Simulation summary

- rhombohedral ZnIrSr2 (space group R3m): PBEsol elastic constant C33 23.25 GPa, elastic constant C44 4.33 GPa, Drude plasma energy (mean over directions) 3.619 eV, Drude plasma energy (in the basal plane) 3.582 eV, Drude plasma energy (along c) 3.690 eV, resistivity times mean free path, ρλ (mean over directions) 16.96 10⁻¹⁶ Ω m²
- rhombohedral CdCaO2 (space group R-3m): HSEsol theoretical band gap 3.2 eV; vs measured: Cd0.5Ca0.5O (alloy, Fm-3m): optical gap = 2.83 eV
- orthorhombic IrSi: PBEsol (remark: without LO-TO splitting) highest zone-center phonon frequency 435 cm-1
- CaHfPt2Al (space group I-4m2): PBEsol phonon-limited resistivity at 300 K 41 μΩ cm
- monoclinic C5Si3 (space group Cm): r2SCAN (remark: without LO-TO splitting) highest zone-center phonon frequency 1003 cm-1
- Ge5C (space group P-6m2), on the lattice of Si5C: LDA theoretical band gap 0.0 eV
- monoclinic Ga3InAs2N2 (space group Pm): r2SCAN mean distance from As to its 4 nearest neighbours 2.462 Å, mean distance from N to its 4 nearest neighbours 2.071 Å
- rhombohedral Al4P2AsSb (space group R3m): HSE06 theoretical band gap 0.9 eV